| Crystal | Symmetry | System | Functional | Result | expt. |
|---|---|---|---|---|---|
| Ga2HfO3 | P21/c | - | r2SCAN | density 7.60 g/cm³; energy above competing phases 50 meV/atom; cohesive energy 5.87 eV/atom; states at Fermi level 0.05 per eV per atom | - |
| TcAs4 | P-1 | (001) surface | r2SCAN | work function 5.07 eV | - |
| B1 yttrium arsenide | - | - | PBEsol | volume 23.7 Å³ per atom | volume = 24.21 Å³/atom (diffraction) |
| ZrTi<sub>3</sub>CrMn<sub>3</sub>Fe<sub>4</sub> | R3m, rhombohedral | - | r2SCAN | net moment 0.87 μB per atom | - |
| ZnGa<sub>2</sub>Te<sub>4</sub> (zinc gallium telluride) | I-42m, tetragonal | - | r2SCAN+rVV10 | shear modulus 23 GPa; Young's modulus 58 GPa | - |
| BaCo2NbN3 | P-4m2 | - | r2SCAN | largest atomic moment 1.71 μB; magnetisation 0.00 T; size of the spin polarisation at Fermi level 0.00 %; lead of parallel spins over the best other order -14 meV per magnetic atom | - |
| K2SnO3 | Pnma | - | G0W0@r2SCAN, before the exciton | calculated band gap by G0W0, before the exciton 4.91 eV | - |
| ZnGa<sub>2</sub>GeAs<sub>4</sub> | I-42m, tetragonal | - | AFQMC on cohesion (against r2SCAN) | correction by AFQMC to the cohesive energy 0.06 eV per atom | - |
| Ca<sub>2</sub>SiO<sub>4</sub> (dicalcium silicate) | Pna2<sub>1</sub>, orthorhombic | - | r2SCAN | net moment 0.00 μB per atom | - |
| Tl<sub>2</sub>NiGeO<sub>5</sub> | P2<sub>1</sub>/m, monoclinic | - | r2SCAN+U | density 7.85 g/cm³; energy above competing phases 76 meV/atom | - |
| CoRhSi | Cmcm, orthorhombic | - | r2SCAN | net moment 0.00 μB per atom | - |
| Mg<sub>7</sub>Mn<sub>2</sub>V<sub>3</sub>O<sub>12</sub> | P-1, triclinic | - | r2SCAN+U | net moment 0.00 μB per atom | - |
| BeSnN<sub>2</sub> | I-42d, tetragonal | - | r2SCAN+rVV10 | density 5.91 g/cm³; cohesive energy 4.74 eV/atom | - |
| Sb<sub>2</sub>S<sub>3</sub> (antimony trisulfide) | Cmc2<sub>1</sub>, orthorhombic | - | r2SCAN+rVV10 | energy of formation -0.30 eV per atom | Sb2S3 (amorphous, orange): formation enthalpy = -147.3 kJ/mol (298 K) |
| Mo<sub>3</sub>S<sub>4</sub> | R-3, rhombohedral | - | r2SCAN | bulk modulus 70 GPa | - |
| orthorhombic perovskite scandium aluminate | - | - | derived from the RPA on formation and cohesion (on r2SCAN's orbitals) | formation energy per O atom by the RPA -6.04 eV | - |